Computed values

DFT-r2SCAN predicts that CsCl-type RuZr has a computed band gap of 0.0 eV.
DFT-HSE06 predicts that a 2D sheet of boron nitride in P-6m2 (number of layers: 3) has a computed band gap of 5.8 eV. When BN (P-6m2) is measured, the optical gap is 6.15 eV (nanostructure, 1 layer, 4 K, deep-UV reflectance contrast).